We ran r2SCAN+U+rVV10 on monoclinic Ba2V3O9 in P2_1, monoclinic and found that its volume per atom is 14.5 A^3/atom. As measured, it has a volume of 14.70 Å³/atom (diffraction). When orthorhombic YTi4N5 in Immm, orthorhombic is calculated with DFT-r2SCAN, the volume per atom is 10.4 A^3/atom. We ran DFT-r2SCAN on tetragonal GdZrCu4Si4 in P4/mmm, tetragonal and found that its volume per atom is 15.0 A^3/atom. We ran DFT-r2SCAN on cubic NiIr7 in Fm-3m, cubic and found that its volume per atom is 13.9 A^3/atom. We ran DFT-r2SCAN on tetragonal Hf2Zr8MnBi5 in I422, tetragonal and found that its volume per atom is 22.8 A^3/atom. We ran DFT-r2SCAN on NbVP in Pnma and found that its volume per atom is 13.9 A^3/atom. We ran DFT-r2SCAN on Li2ZnSnTe4 in I-42m and found that its volume per atom is 31.2 A^3/atom. When orthorhombic Y3Al4 in Immm, orthorhombic is calculated with DFT-r2SCAN, the volume per atom is 23.1 A^3/atom.